Calculated properties

tetragonal barium magnesium bismuth fluoride BaMgBiF in P4/nmm, No. 129 ((001)-plane biaxial strain: +2%, cell clamped out of plane) was studied in DFT-HSE06, where its theoretical Eg^dir equals 1.516 eV. Measurements on unstrained BaMgBiF (LaOAgS-type (1111) tetragonal, P4/nmm) find a band gap of 0.9 eV (powder, diffuse reflectance).
tetragonal magnesium cadmium zinc telluride MgCd₂Zn₂Te₅ in I4̄m2, No. 119 was studied in DFT-PBEsol, where its hole conductivity effective mass (directional harmonic mean) equals 0.217 mₑ, its Hill shear modulus equals 16.33 GPa, its VRH-averaged elastic modulus E equals 43.51 GPa, its elastic stiffness constant C11 equals 69.93 GPa and its elastic stiffness constant C12 equals 23.31 GPa.
MnCo3Se4 in P-43m was studied in DFT-PBEsol, where its total magnetic moment per atom equals 0.24 μ_B/atom.
wurtzite BeS in P63mc (+2% biaxial strain in the (0001) plane) was studied in DFT-HSE06, where its theoretical electronic band gap equals 4.89 eV. In the lab, unstrained BeS (F-43m) shows a band gap of 5.5 eV.
Within PET-OMAD-S (machine-learned potential), orthorhombic niobium metal in Fddd, No. 70 is found to have an atomic volume of 17.8 Å³/atom. Measurements on Nb (Im-3m) find a volume of 18.07 Å³/atom (diffraction).
Within DFT-HSE06, AcTlTe2 in R-3m is found to have a theoretical electronic band gap of 1.86 eV.
Within v2-sregTM, Mg6HgO7 in I4/mmm is found to have an average DOS within approximately ±0.4 eV of the Fermi level of 0.027 states/eV per atom.
hexagonal cobalt molybdenum nitride CoMoN₂ in P6₃/mmc, No. 194 was studied in PBEsol+DMFT, where its largest screened d-shell local moment in the paramagnetic phase equals 2.752 Bohr magnetons and its maximum instantaneous local moment of a d shell equals 2.803 Bohr magnetons.
Within DFT-r2SCAN, orthorhombic Ni-Ag-Cu compound NiAgCu₃ in Imm2, No. 44 ((001) plane strained biaxially by +3%) (remark: without LO-TO splitting) is found to have a maximum zone-center phonon frequency (no LO-TO splitting) of 236 cm⁻¹.
Within HISS, D019 WIr3 in P63/mmc is found to have an atomic volume of 14.1 Å³/atom. When it is measured, the volume is 14.35 Å³/atom (diffraction).
Within WC, epsilon-Fe2N-type divanadium carbide (remark: doubtful: it includes the strain energy of another functional's geometry) is found to have a ΔEf of -0.55 eV/atom. In the lab, V2C (β, hexagonal, P63/mmc) shows a formation enthalpy of -147.4 kJ/mol (298 K).
Within DFT-PBEsol, LuSe2 in C2/m is found to have a wavenumber of the lowest-lying optical phonon at the Brillouin zone centre (negative if imaginary) of 52.06 cm⁻¹, an average ε∞ of 9.548 and a static refractive index n(0) averaged over directions of 3.090.
Within PET-OMat-S (machine-learned potential), cubic Zr-Ru-Pd-Ga compound ZrRuPdGa in F4̄3m, No. 216 is found to have a ΔEf of -0.59 eV/atom.
Within PET-OMat-S (machine-learned potential), monoclinic magnesium manganese oxide MgMn₂O₃ in C2/m, No. 12 (remark: doubtful) is found to have an atomic volume of 10.9 Å³/atom.
tetragonal Pt-Ag-Zn compound Pt₂AgZn in P4/mmm, No. 123 (under an applied pressure of 6 GPa) was studied in PET-OMat-S (machine-learned potential), where its atomic volume equals 15.0 Å³/atom.
tetragonal Ir-Pd-Ga compound Ir₂PdGa₃ in P4/mmm, No. 123 (+3% [100]/[001] shear strain) was studied in DFT-PBEsol, where its theoretical electronic band gap equals 0.00 eV.